Calculated properties

Formula, Symmetry, Theory, Average volume per atom [Å^3/atom], experiment
Nb4H3Se2S6, P63/mmc, optB88-vdW, 16.6, -
LiLuW2O8, #13, r2SCAN+rVV10, 11.8, -
Ba2BiInSe5, Cmc21, r2SCAN+rVV10, 30.4, "volume 30.29 Å³/atom (293 K, diffraction)"
Zn2GeTe4, #121, r2SCAN+rVV10, 30.3, -
HfPtAl, #189, r²SCAN, 17.4, -
Ba2AgCoN2, #47, r²SCAN, 20.6, -
ThHfN2, #166, r²SCAN, 14.1, -
Pt6AuSn, #225, r²SCAN, 16.1, -
Tb7MnI12, #148, r²SCAN, 38.2, -
Th2Pd, #140, r²SCAN, 26.6, volume 26.55 Å³/atom (diffraction)
KLi2As, #59, r2SCAN+rVV10, 22.9, -
Cr2TcS4, #12, r²SCAN, 16.1, -